At the DFT (PBEsol) level, TaSi5C6 (P3m1) shows a cell volume per atom of 11.0 Å³/atom.
According to DFT-LDA, SnSi3Ge4 (P3m1) has a cell volume per atom of 22.9 Å³/atom.
According to r2SCAN meta-GGA, SrCaHgF6 (Imm2) has a cell volume per atom of 14.6 Å³/atom.
According to HSE06 hybrid DFT, Nb2Ta2CN2 (Imm2) has a cell volume per atom of 11.9 Å³/atom.
At the r²SCAN+rVV10 level, FeF4 (Cmmm) (remark: not the ground state; doubtful: two programs disagree under rVV10) shows a cell volume per atom of 12.0 Å³/atom.
At the DFT-LDA level, Ge6SiC (R3m) ([0001] axis strained uniaxially by +0.5%) shows a cell volume per atom of 18.9 Å³/atom.
At the DFT (PBEsol) level, ZrCuSn (P63mc) (+0.5% biaxial strain in the (0001) plane) shows a cell volume per atom of 18.4 Å³/atom.
At the HSE06 hybrid DFT level, AgInSe2 (R-3m) (-1.5% biaxial strain in the (11-20) plane) shows a cell volume per atom of 22.3 Å³/atom. In the lab, unstrained AgInSe2 (I-42d) shows a volume of 27.27 Å³/atom (diffraction).
According to DFT (PBEsol), rock-salt cadmium monosulfide (Fm-3m) ([001] axis strained uniaxially by +4.5%) has a cell volume per atom of 20.1 Å³/atom. Experimentally, unstrained CdS (F-43m) has a volume of 24.81 Å³/atom (diffraction).
At the DFT (PBEsol) level, V3Cr2W7 (Immm) ((100) plane strained biaxially by +3.6%) shows a cell volume per atom of 14.7 Å³/atom.
At the r2SCAN meta-GGA level, iron monoboride (Cmcm) ((001) plane strained biaxially by +1.2%) shows a cell volume per atom of 8.2 Å³/atom. When unstrained FeB (Pnma) is measured, the volume is 8.23 Å³/atom (300 K, diffraction).
At the r2SCAN meta-GGA level, CaMgSi2Al (I-4m2) (remark: doubtful: two programs disagree under PBEsol) shows a cell volume per atom of 19.9 Å³/atom.
At the DFT-LDA level, RbY2InS4 (P-6m2) shows a cell volume per atom of 24.5 Å³/atom.
According to HSE06 hybrid DFT, AgAuCu2Sn8 (I4/mmm) has a cell volume per atom of 24.0 Å³/atom.
According to HSE06 hybrid DFT, CeSnO4 (P4/mmm) has a cell volume per atom of 12.0 Å³/atom.
According to PET-OMat-S (machine-learned potential), rock-salt SrO (Fm-3m) (at 16 GPa) has a cell volume per atom of 15.3 Å³/atom. Experimentally, SrO (Fm-3m) at ambient pressure has a volume of 14.99 Å³/atom (diffraction).
At the HSE06 hybrid DFT level, CsAlC2S3O3 (P1) shows a cell volume per atom of 18.8 Å³/atom.
According to r2SCAN meta-GGA, CaAgIn (I4/mmm) has a cell volume per atom of 26.2 Å³/atom.
At the DFT (PBEsol) level, CsCuTe (P-6m2) shows a cell volume per atom of 32.3 Å³/atom.
At the r2SCAN meta-GGA level, Rb2NaAgTiSe4 (C222) (at p = 8 GPa) shows a cell volume per atom of 24.9 Å³/atom.
According to DFT (PBEsol), Sr4PtAu (P4/mmm) has a cell volume per atom of 33.8 Å³/atom.
At the PET-MAD-S 1.6 (machine-learned potential) level, Al4BP5 (I-4m2) shows a cell volume per atom of 18.7 Å³/atom.
According to r²SCANh, BeHg3S2Se2 (Fmm2) has a cell volume per atom of 23.9 Å³/atom.
According to CAM-B3LYP, Sr2CrNbO6 (C2/m) ([010] axis strained uniaxially by +1%) (remark: not the ground state) has a cell volume per atom of 12.3 Å³/atom.
According to r2SCAN meta-GGA, Mg2HfO4 (Fd-3m) (at 12 GPa) has a cell volume per atom of 10.6 Å³/atom.
According to HSE06 hybrid DFT, BaPd (P63/mmc) has a cell volume per atom of 31.6 Å³/atom.
At the r2SCAN meta-GGA level, Sc4Bi3SbSe4 (I4mm) shows a cell volume per atom of 25.4 Å³/atom.
At the HSE06 hybrid DFT level, Sc5In3N8 (Immm) shows a cell volume per atom of 11.8 Å³/atom.
At the HSE06 hybrid DFT level, strontium monoaluminate (Pnma) (at p = 2.5 GPa) shows a cell volume per atom of 10.0 Å³/atom. Experiment gives SrAl2O4 (P21) at ambient pressure a volume of 13.71 Å³/atom (diffraction).
At the MACE-MPA-0 (machine-learned potential) level, V2Ru (P-3m1) shows a cell volume per atom of 13.5 Å³/atom.
According to DFT (PBEsol), In3PSb2 (P3m1) has a cell volume per atom of 31.4 Å³/atom.
According to DFT (PBEsol), Ti2B (R3m) has a cell volume per atom of 12.9 Å³/atom.